TiNbO4 in Cmmm, +1% biaxial strain in the (001) plane | DFT-PBEsol | volume per atom 11.1 A^3/atom
trigonal Se | PBE+D3(BJ) (remark: doubtful: it relaxed to a cell whose proportions differ from the given one's by over 8%) | volume per atom 24.4 A^3/atom [observed: volume 26.10 Å³/atom (diffraction)]
NbW<sub>3</sub>S<sub>5</sub>Se<sub>3</sub> in No. 6 | PBE+D3(BJ) | volume per atom 18.6 A^3/atom
In<sub>2</sub>Ga<sub>3</sub>As<sub>5</sub> in No. 160, under biaxial strain of -1% in the (0001) plane | GFN1-xTB (tight binding) | volume per atom 24.5 A^3/atom
Sc<sub>2</sub>TaSbN<sub>4</sub> in No. 187 | DFT-PBE | volume per atom 12.0 A^3/atom
ZrTiSi<sub>2</sub> in No. 31, uniaxially strained by -4.5% along [010] | DFT-r2SCAN | volume per atom 15.9 A^3/atom
D022 TiAl<sub>3</sub> in No. 139, at a pressure of 3 GPa | PET-OMAD-S (machine-learned potential) | volume per atom 15.2 A^3/atom
Er<sub>2</sub>Cr<sub>15</sub>Al<sub>2</sub> in No. 166 | DFT-PBE | volume per atom 13.7 A^3/atom
SnPb3Se4 in Cmmm | CHGNet 0.3.0 (machine-learned potential) | volume per atom 29.4 A^3/atom
W2MoO9 in P4/mmm, at 2 GPa | DFT (LDA) | volume per atom 13.4 A^3/atom
MgZnO<sub>2</sub> in No. 156, at a pressure of 4 GPa | PET-OMAD-S (machine-learned potential) | volume per atom 11.5 A^3/atom
Ge2SeTe in P4/mmm, at 1 GPa | PET-MAD-S 1.6 (machine-learned potential) | volume per atom 24.2 A^3/atom
RuSi in No. 225 | DFT-PBE | volume per atom 14.6 A^3/atom
antifluorite Mg2Sn in Fm-3m | revTPSS | volume per atom 25.9 A^3/atom [observed: volume 25.80 Å³/atom (diffraction)]
NaBiS2 in R-3m, at 4.5 GPa | DFT-PBEsol | volume per atom 21.5 A^3/atom
brookite TiO2 in Pbca, -1.5% uniaxial strain along [010] | rigid-ion Morse (force field) | volume per atom 10.7 A^3/atom [observed: unstrained TiO2 (Pbca): volume 10.72 Å³/atom (diffraction)]